| Compound | Space group | Case | Functional | Remark | Effective mass of electrons [m₀] | experiment |
|---|---|---|---|---|---|---|
| Pb2SnTiO6 | Fm-3m | - | WC | - | 0.28 | - |
| Mg3CdZn4Se8 (magnesium cadmium zinc selenide) | Pm, #6 | - | DFT (PBE) | - | 0.13 | - |
| BaSrZr2O6 | P4/mmm | +1.6% uniaxial strain along [100] | LAK | doubtful: the result may have an error that comes from the set-up or the analysis | 0.52 | - |
| ScTaO4 | P-4m2 | - | DFT (PBE) | doubtful | 0.68 | - |
| PbGeCSe | R3m, #160 | at 2 gigapascals | DFT (r2SCAN) | - | 0.36 | - |
| ScInO3 (scandium indium oxide) | R3c, #161 | - | PW91 | - | 0.39 | - |
| type-VIII clathrate Si | - | at 2 gigapascals | DFT (PBE) | doubtful | 0.51 | Si (Fd-3m) at ambient pressure: electron mass = 0.26 mₑ (a conductivity mass) |
| Mg2CdO3 (magnesium cadmium oxide) | C2/m, #12 | biaxial ε_∥ = +1.5%, (100) plane | DFT (LDA) | - | 0.26 | - |